DFT results

[HSE06+D3(BJ)] kawazulite (Bi2Te2Se), -3% uniaxial strain parallel to [1-100]: theoretical minimum direct energy gap = 0.406 eV, E(ε) − E(0) = 5.435 meV/atom, axial stress under uniaxial loading (tensile positive) = -1.858 GPa; vs experimental value: unstrained Bi2Te2Se (kawazulite, rhombohedral tetradymite-type, R-3m): band gap = 0.3 eV (single crystal, 295 K, infrared reflectance with Kramers-Kronig analysis)